Computed values

Within r2SCAN, ZrCoZn [Cmcm, no. 63] (ε_[001] = +0.8%, uniaxial) is found to have a unit-cell edge length a of 3.991 Å, a b-axis lattice constant of 8.920 Å, a cell length c of 5.126 Å, a mass per unit volume of 7.846 g/cm^3, an average nearest-neighbour interatomic distance of 2.567 Å and a distance from zirconium to the closest atom in its first coordination shell of 2.654 Å.
Within r2SCAN, PtGe2 [Pnnm] (-1% biaxial strain in the (001) plane) is found to have a unit-cell edge length a of 5.707 Å, a b-axis lattice constant of 6.170 Å, a cell length c of 3.015 Å, a mass per unit volume of 10.65 g/cm^3, an average nearest-neighbour interatomic distance of 2.496 Å and a distance from germanium to the closest atom in its first coordination shell of 2.491 Å. When PtGe2 (Pnnm) is measured, a = 5.779, b = 6.197, c = 2.914 Å (diffraction, on the paper's own axes).
Pb₂ZnO₂Br₂ [C2/m, no. 12] was studied in r²SCAN+rVV10, where its unit-cell edge length a equals 11.60 Å, its b-axis lattice constant equals 3.871 Å, its cell length c equals 7.792 Å, its mass per unit volume equals 7.505 g/cm^3, its average nearest-neighbour interatomic distance equals 2.289 Å and its conventional unit cell angle β equals 121.8 deg.
Within PBEsol, Hg₂ZnSe₃ [P3m1, no. 156] (at a pressure of 2 GPa) is found to have a unit-cell edge length a of 4.157 Å, a cell length c of 10.30 Å, a mass per unit volume of 7.576 g/cm^3, an average nearest-neighbour interatomic distance of 2.517 Å, a distance from mercury to the closest atom in its first coordination shell of 2.591 Å and a first-shell Hg bond distance (max.) of 2.610 Å.
Within r2SCAN, gamma titanium aluminide is found to have a unit-cell edge length a of 2.810 Å, a cell length c of 4.066 Å, a mass per unit volume of 3.871 g/cm^3 and an average nearest-neighbour interatomic distance of 2.810 Å. In experiments on TiAl (tetragonal P4/mmm), a = 2.831, c = 4.067 Å (phase in multiphase Ta-doped Ti-Al alloy, XRD Rietveld refinement). In experiments on TiAl (γ, L1_0, P4/mmm), the density is 3.837 g/cm³.
Within r2SCAN, rhombohedral perovskite BiAlO₃ is found to have a unit-cell edge length a of 5.372 Å, a cell length c of 13.35 Å, a mass per unit volume of 8.476 g/cm^3, an average nearest-neighbour interatomic distance of 1.956 Å, a distance from oxygen to the closest atom in its first coordination shell of 1.873 Å and a first-shell O bond distance (max.) of 1.980 Å. Experimentally, it has a = 5.375, c = 13.393 Å (trigonal) and a density of 8.201 g/cm³ (perovskite, from unit-cell volume).
Within PBEsol, HgPbSe [P3m1, no. 156] (remark: doubtful) is found to have a unit-cell edge length a of 4.299 Å.
Zr₂Ge₂TeSe [P4mm, no. 99] was studied in r2SCAN, where its unit-cell edge length a equals 3.724 Å, its cell length c equals 9.243 Å, its mass per unit volume equals 6.923 g/cm^3, its average nearest-neighbour interatomic distance equals 2.780 Å and its average nearest-neighbor distance around Ge (CN = 8) equals 2.747 Å.
ScZr2Zn6 [P6/mmm] was studied in r2SCAN, where its unit-cell edge length a equals 7.439 Å, its cell length c equals 3.200 Å, its mass per unit volume equals 6.711 g/cm^3 and its average nearest-neighbour interatomic distance equals 2.635 Å.
Al2B5N6P [R3m] (+1.5% biaxial strain in the (0001) plane) was studied in r2SCAN, where its unit-cell edge length a equals 2.868 Å, its cell length c equals 48.44 Å, its mass per unit volume equals 3.220 g/cm^3, its average nearest-neighbour interatomic distance equals 1.638 Å, its distance from phosphorus to the closest atom in its first coordination shell equals 1.837 Å and its first-shell P bond distance (max.) equals 1.955 Å.
Within HSE06, MgCdZn2S4 [P-42m] is found to have a unit-cell edge length a of 5.575 Å, a cell length c of 5.645 Å, a mass per unit volume of 3.745 g/cm^3, an average nearest-neighbour interatomic distance of 2.397 Å, a distance from cadmium to the closest atom in its first coordination shell of 2.523 Å and a first-shell Cd bond distance (max.) of 2.523 Å.
Within r2SCAN, Hf₂Si₃C₄Ge [R3m, no. 160] (at a pressure of 6 GPa) is found to have a unit-cell edge length a of 3.374 Å, a cell length c of 42.17 Å, a mass per unit volume of 6.732 g/cm^3 and an average nearest-neighbour interatomic distance of 1.975 Å.
seleninyl fluoride [P1, no. 1] (at a pressure of 2 GPa) was studied in rVV10, where its unit-cell edge length a equals 3.627 Å, its b-axis lattice constant equals 4.379 Å, its cell length c equals 4.561 Å, its mass per unit volume equals 3.713 g/cm^3, its average nearest-neighbour interatomic distance equals 1.720 Å and its distance from oxygen to the closest atom in its first coordination shell equals 1.618 Å.
Within HSE06+D3, B₂BrI₅ [Pm, no. 6] (at a pressure of 8 GPa) is found to have a unit-cell edge length a of 6.244 Å, a b-axis lattice constant of 6.185 Å, a cell length c of 6.268 Å, a mass per unit volume of 5.813 g/cm^3, an average nearest-neighbour interatomic distance of 2.028 Å and a distance from bromine to the closest atom in its first coordination shell of 1.881 Å.
Within HSE06, MgHgO₂ [R3̄m, no. 166] is found to have a unit-cell edge length a of 3.217 Å, a cell length c of 18.07 Å, a mass per unit volume of 7.904 g/cm^3, an average nearest-neighbour interatomic distance of 2.017 Å, a distance from magnesium to the closest atom in its first coordination shell of 2.124 Å and a first-shell Mg bond distance (max.) of 2.124 Å.
Within r2SCAN, CsYS2 [R-3m] is found to have a unit-cell edge length a of 4.088 Å, a cell length c of 24.18 Å, a mass per unit volume of 4.071 g/cm^3 and an average nearest-neighbour interatomic distance of 2.955 Å.
Within r2SCAN, TiSi₂C₃ [P3m1, no. 156] is found to have a unit-cell edge length a of 3.147 Å, a cell length c of 7.868 Å, a mass per unit volume of 3.448 g/cm^3, an average nearest-neighbour interatomic distance of 1.912 Å, a distance from titanium to the closest atom in its first coordination shell of 1.987 Å and a first-shell Ti bond distance (max.) of 2.082 Å.
Within HSE06, LiSr₂AgO₄ [P4/mmm, no. 123] (ε_[001] = -3%, uniaxial) is found to have a unit-cell edge length a of 5.720 Å, a cell length c of 3.298 Å, a mass per unit volume of 5.449 g/cm^3, an average nearest-neighbour interatomic distance of 2.155 Å, a distance from lithium to the closest atom in its first coordination shell of 2.050 Å and a first-shell Li bond distance (max.) of 2.050 Å.
Within r2SCAN, bismuth indate [Pna2₁, no. 33] (under biaxial strain of -1.2% in the (001) plane) is found to have a unit-cell edge length a of 5.893 Å, a b-axis lattice constant of 5.557 Å, a cell length c of 8.592 Å, a mass per unit volume of 8.776 g/cm^3, an average nearest-neighbour interatomic distance of 2.145 Å and a distance from indium to the closest atom in its first coordination shell of 2.128 Å. Experiment gives BiInO3 (Pna21) a = 5.955, b = 5.602, c = 8.386 Å (diffraction, on the paper's own axes).
Within r2SCAN, YRuIr [Imma, no. 74] (under biaxial strain of +3% in the (001) plane) is found to have a unit-cell edge length a of 5.316 Å, a b-axis lattice constant of 5.565 Å, a cell length c of 7.358 Å, a mass per unit volume of 11.66 g/cm^3, an average nearest-neighbour interatomic distance of 2.786 Å and a distance from iridium to the closest atom in its first coordination shell of 2.662 Å.
Within r2SCAN, LiNbO3-type lithium tantalate is found to have a unit-cell edge length a of 5.137 Å, a cell length c of 13.80 Å, a mass per unit volume of 7.453 g/cm^3, an average nearest-neighbour interatomic distance of 1.936 Å, a distance from tantalum to the closest atom in its first coordination shell of 1.911 Å and a first-shell Ta bond distance (max.) of 2.073 Å. Measurements on it find a = 5.143 Å (298 K) and a density of 7450 kg/m³ (single crystal, trigonal 3m).
Li2CdSnS4 [I-42m] (+1.5% biaxial strain in the (001) plane) was studied in r2SCAN, where its unit-cell edge length a equals 5.748 Å, its cell length c equals 11.08 Å, its mass per unit volume equals 3.386 g/cm^3, its average nearest-neighbour interatomic distance equals 2.437 Å, its distance from lithium to the closest atom in its first coordination shell equals 2.431 Å and its first-shell Li bond distance (max.) equals 2.431 Å.
Ga₂Al₃P₄As [Imm2, no. 44] (under biaxial strain of -2.4% in the (010) plane) was studied in r2SCAN, where its unit-cell edge length a equals 3.802 Å, its b-axis lattice constant equals 3.954 Å, its cell length c equals 26.86 Å, its mass per unit volume equals 3.447 g/cm^3, its average nearest-neighbour interatomic distance equals 2.344 Å and its distance from arsenic to the closest atom in its first coordination shell equals 2.394 Å.
Within r2SCAN, BeZnS₂ [P4̄m2, no. 115] (ε_[001] = +3%, uniaxial) is found to have a unit-cell edge length a of 3.575 Å, a cell length c of 5.341 Å, a mass per unit volume of 3.370 g/cm^3, an average nearest-neighbour interatomic distance of 2.191 Å, a distance from beryllium to the closest atom in its first coordination shell of 2.148 Å and a first-shell Be bond distance (max.) of 2.148 Å.